First-principles data

As measured, Nb (phase not stated) has a band gap of 0 eV (a metal, no gap). Within DFT-HSE06, A15 Nb is found to have a computed energy gap of 0.00 eV.
W3MoSe2Te6 (space group P3m1) (-1.2% uniaxial strain along [1-100]) was studied in DFT-HSE06, where its computed energy gap equals 0.65 eV.
MgGeO₃ (space group #11) ((001) biaxial strain, ε = +3.6%) was studied in HSE06+D3, where its distance from oxygen to the furthest atom in its first coordination sphere equals 1.797 Å and its relative change in the (001) interplanar spacing equals -3.264 %.
In₂Sc₃Y₂N₇ (space group #160) ((0001) biaxial strain, ε = -1.5%) was studied in PET-OMat-S (machine-learned potential) (remark: without LO-TO splitting), where its highest Γ-point phonon frequency equals 612 cm^-1.
Within HSEsol+SOC, MgLaPt (space group P4/nmm) is found to have a D(E) averaged from about 0.2 eV below to about 0.2 eV above EF of 0.516 states/eV per atom.
Sn₂ZnMgAs₄ (space group #82) was studied in r2SCAN+SOC, where its hole conductivity effective mass (directional harmonic mean) equals 0.125 m0.
PtRh₅ (space group #123) was studied in r2SCAN+rVV10, where its computed energy gap equals 0.00 eV.
Measurements on unstrained HfGeO4 (I41/a) find a volume of 10.34 Å³/atom (diffraction). HfGeO₄ (space group #65) ((001) biaxial strain, ε = +2%) was studied in DFT-r2SCAN, where its atomic volume equals 11.2 Å³ per atom.
Mo₂VNb₅ (space group #5) (ε_[100] = -1.5%, uniaxial) was studied in DFT-PBEsol, where its D(E) averaged from about 0.2 eV below to about 0.2 eV above EF equals 1.005 states/eV per atom, its E(ε) − E(0) equals 1.031 meV/atom and its applied uniaxial stress (σ > 0 for tension) equals -1.614 GPa.
AlIn₆P₄As₃ (space group #160) was studied in DFT-r2SCAN, where its lowest zone-center optical phonon frequency (negative if imaginary) equals 29.17 cm^-1.
Cu₂AgPt (space group #99) was studied in DFT-PBEsol (remark: doubtful), where its c equals 6.946 Å.
Experimentally, unstrained CuGaO2 (R-3m) has a band gap of 2.55 eV (powder, optical absorption). Within DFT-HSE06, delafossite CuGaO2 (space group R-3m) (-0.5% biaxial strain in the (10-10) plane) is found to have a computed energy gap of 2.46 eV.
AlCa₂GeP (space group #11) was studied in HLE17, where its electron effective mass equals 0.32 m0.
Within DFT (LDA), Pd₃LaSi (space group #99) (remark: doubtful: it includes the strain energy of another functional's geometry) is found to have an enthalpy of formation of -0.87 eV atom⁻¹.
Within DFT-r2SCAN, La2Zr2O5Te2 (space group I4/mmm) is found to have a computed minimum direct band gap of 1.279 eV.
Within DFT-PBEsol, ZnNaLiS₂ (space group #15) is found to have a lowest zone-center optical phonon frequency (negative if imaginary) of 60.60 cm^-1, a one-third of the trace of the high-frequency dielectric tensor of 3.914 and a direction-averaged n(0) of 1.978.
AgTiZr (space group #107) (ε_[100] = -1%, uniaxial) was studied in DFT-r2SCAN, where its c equals 11.85 Å, its theoretical density equals 7.163 g/cm^3, its nearest-neighbor distance averaged over all atoms equals 2.870 Å, its min. Ti–1NN distance equals 2.827 Å, its distance from titanium to the furthest atom in its first coordination sphere equals 3.125 Å and its average Poisson strain equals 0.332 %.
Within DFT-PBEsol, CaMgAgGa (space group F-43m) is found to have an atomic volume of 20.6 Å³ per atom.
Within RS-DDH, ZnSc₂O₄ (space group #160) (P = 4 GPa) is found to have a computed minimum direct band gap of 5.474 eV.
Sr3SiO (space group Imma) was studied in DFT-PBEsol, where its K0 equals 51 GPa.
CdHe2HfF6 (space group Fm-3m) was studied in DFT-HSE06 (remark: doubtful), where its hole conductivity effective mass (directional harmonic mean) equals 0.953 m0.
ordered YCl₁.₅I₁.₅ (space group #174) was studied in DFT-r2SCAN (remark: doubtful: it relaxed to a cell whose proportions differ from the given one's by over 8%), where its static k value equals 7.3.
CdScNaCl₆ (space group #143) was studied in BLYP, where its electron effective mass equals 2.36 m0.
Cr₄N (space group #65) (P = 5 GPa) was studied in WC, where its D(E) averaged from about 0.2 eV below to about 0.2 eV above EF equals 1.034 states/eV per atom.
AuRhLa₂ (space group #38) was studied in DFT-r2SCAN, where its computed energy gap equals 0.00 eV.
ordered Zr₀.₅Ti₀.₅Fe₂ (space group #216) was studied in SevenNet-0 (machine-learned potential), where its lowest zone-center optical phonon frequency (negative if imaginary) equals 128.3 cm^-1.
Al₂In₄P₃Sb₃ (space group #156) was studied in MACE-MPA-0 (machine-learned potential), where its GH equals 22.18 GPa, its Hill-averaged Young's modulus equals 58.57 GPa, its C11 equals 90.37 GPa, its C12 equals 39.61 GPa, its C13 equals 34.17 GPa and its C33 equals 93.14 GPa.
Al₂BAs₃ (space group #44) ((100) biaxial strain, ε = -0.5%) was studied in TM, where its atomic volume equals 19.2 Å³ per atom.
Within DFT-r2SCAN, Ga₂InP₃ (space group #36) ((100) biaxial strain, ε = +1.2%) is found to have an atomic volume of 22.3 Å³ per atom.
GaNiFeMn (space group #216) (P = 2.5 GPa) was studied in DFT-HSE06, where its computed energy gap equals 0.00 eV.
Within DFT (LDA), AlNiRuHf (space group #216) (remark: without LO-TO splitting) is found to have a highest Γ-point phonon frequency of 299 cm^-1.
Within HSE06+D3(BJ), MoSTe (space group #160) (+2% (0001) biaxial strain, out-of-plane dimension fixed) is found to have a computed energy gap of 0.76 eV.